Compound  Symmetry  System  lab value  Method  Theoretical smallest direct gap [eV]
rhombohedral MgSiO3  R32  -  MgSiO3 (enstatite, Pbca): band gap 8.8 eV (300 K, normal-incidence specular reflectance)  mBJ  7.125
β-NbNO  -  (010) in-plane biaxial strain of +1.5%, no out-of-plane cell relaxation  NbNO (P21/c): band gap 2.1 eV (film)  PBEsol  1.839
monoclinic AlBN2  Pc  uniaxial strain ε = +1.5% along [001]  -  HSE06  4.440
rhombohedral In2O3  R-3  [11-20], [1-100] shear strain component = +0.75%  unstrained In2O3 (cubic, Ia-3): band gap 2.8 eV (direct)  HSE06  2.741
tetragonal Rb2SCl4IBr  I4mm  -  -  HSE06  2.597
tetragonal Bi2O2Se  I4/mmm  -  -  HSE06  2.274
rhombohedral TlRbGe2Cl6  R3  -  -  DD-RSH-CAM+SOC  3.462
rhombohedral Mg3CdSTe3  R3m  -  -  B1WC  2.504